compound	symmetry	case	functional	remark	volume [Å³ per atom]	expt.
In3GaAlSb5	Cm	at 4 GPa	PBEsol	-	29.9	-
zinc-blende ZnS	-	+0.5% equibiaxial strain in (111)	r²SCAN	-	19.7	unstrained ZnS (F-43m): volume 20.51 Å³/atom (diffraction)
RaSnO3	Pm-3m, cubic	-	r²SCAN	-	14.6	-
ScZr2PdCu2Al3	Amm2, orthorhombic	-	PET-OMAD-S (machine-learned potential)	-	16.6	-
PbSn4SeTe4	I4mm, tetragonal	+1% equibiaxial strain in (100)	N12	-	32.1	-
β-GaN	-	-1.5% strain applied along the [111] axis	PET-OMat-S (machine-learned potential)	-	11.6	unstrained GaN (P63mc): volume 11.52 Å³/atom (diffraction)
chalcopyrite-ordered GaSb0.5As0.5	-	-	r²SCAN-L	-	25.8	-
CdZn2S2Se	P3m1, trigonal	-	r²SCAN	-	22.5	-
Na2LaScSeS3	Pm, monoclinic	+1% equibiaxial strain in (010)	r²SCAN50	-	23.7	-
ε-FeSi-type NiSi	-	-2.4% strain applied along the [111] axis	PET-OMat-S (machine-learned potential)	-	11.4	unstrained NiSi (Pnma): volume 12.15 Å³/atom (diffraction)
ZrHfZn	I4mm	-	PBEsol	-	19.4	-
Ti6SnSb2	P-62m	-	r²SCAN	-	19.0	-
SrFeGe	P4/nmm, tetragonal	-	SevenNet-0 (machine-learned potential)	not the ground state	26.7	-
ordered Ta0.5Nb2.5N5	Cm, monoclinic	-	PBEsol	-	12.7	-
HfIrGa5	P4/mmm	-	r²SCAN	-	16.9	-
Sr3SeO6	R-3, rhombohedral	-	PBEsol	-	13.7	-